First-principles data

When ZrAlFe4 (Pmma) (spins alternating (110) planes) is calculated with DFT-PBEsol, the calculated VBM–CBM gap is 0.00 eV.
Measurements on unstrained SrTiO3 (cubic perovskite, Pm-3m) find a highest zone-centre phonon of 546.1 cm⁻¹ (single crystal, 300 K, FTIR reflectivity). We ran rigid-ion Morse (force field) on cubic strontium titanate (+0.8% uniaxial strain along [111]) (remark: without LO-TO splitting) and found that its highest Γ-point phonon frequency is 692 cm^-1.
When NiZnSn2 (P-3m1) is calculated with PET-OMat-S (machine-learned potential), the G_Hill is 31.16 GPa, the modulus of elasticity (Hill average) is 82.12 GPa, the C11 is 114.1 GPa, the C12 is 58.85 GPa, the C13 is 47.91 GPa and the C33 is 138.7 GPa.
When Hf2ZrTiSe8 (P-42m) is calculated with DFT-PBE (remark: doubtful: the gap is so narrow that the bands may be inverted), the m_e* is 0.11 mₑ.